Computed values

SCAN predicts that a Te dopant on an As site (Te_As) in rock-salt indium(III) arsenide (1 out of 16) (remark: doubtful) has a density of states within about 0.4 eV of the Fermi level of 0.536 states/eV per atom.

PBEsol gives the Fe₂Pd₇(001) surface in Fmmm, no. 69 (11.6 Å slab) a work function of 4.93 eV.

LDA predicts that a neutral Sr-on-Mg antisite in SrMg2Rh2 in P4/mbm (30-atom cell, from the pure elements) (remark: doubtful: it includes the strain energy of another functional's geometry) has a defect formation energy of 0.76 eV.

r2SCAN gives the (110) surface of Ti5Pd3 in P4/mmm (4.1 Å film) a density of states within about 0.2 eV of the Fermi level of 1.426 states/eV per atom.

MACE-MPA-0 (machine-learned potential) predicts that TaIrO4 in C2/m has a volume of 13.6 Å³ per atom.

r2SCAN gives nickel in Fm3̄m, no. 225 a density of states within about 0.2 eV of the Fermi level of 1.290 states/eV per atom, a mean Fermi velocity of 3.403 10⁵ m/s, a spin polarisation near the Fermi level of -78.05 % and a largest spin moment on one atom of 0.734 μB. Experimentally, it has an ordered moment of 0.6 μB (for Ni, reduced to saturation at 0 K).

optB88-vdW predicts that a (110)-cut slab of Pd₈In (slab thickness ca. 12 Å, Miller indices {100} in the underlying cubic lattice, Pt substitution at the outermost Pd positions) (remark: doubtful) has a density of states within about 0.2 eV of the Fermi level of 1.301 states/eV per atom.

r2SCAN+rVV10 predicts that the Ca₃NiIn₃Ge₂(101̄0) surface in P6̄2m, no. 189 (12.6 Å slab) has a surface energy of 1.13 J/m².

PBEsol predicts that W₂AlGaSe₈ in Cm, no. 8 has a calculated band gap of 0.00 eV.

optB88-vdW predicts that a Sb dopant on a Se site (Sb_Se) (4-fold site) in RbAgSe₃ in C2/c, no. 15 (1 out of 18) has a calculated widest gap near the Fermi level of 0.271 eV and a calculated gap between filled and empty levels of 0.271 eV.

PBEsol gives a neutral O vacancy (V_O) (next to 3 Ga and 1 In) in CuInGa₄O₈ in F4̄3m, no. 216 (supercell size: 28 atoms) a density of states within about 0.4 eV of the Fermi level of 0.418 states/eV per atom, a net spin moment of the cell of 0.000 μB and a largest spin moment on one atom of 0.000 μB.

HSE06 gives a neutral Pt-on-S antisite defect (Pt_S) in La₆PtSe₃S₂ in P1̄, no. 2 (supercell size: 36 atoms) a density of states within about 0.4 eV of the Fermi level of 0.501 states/eV per atom.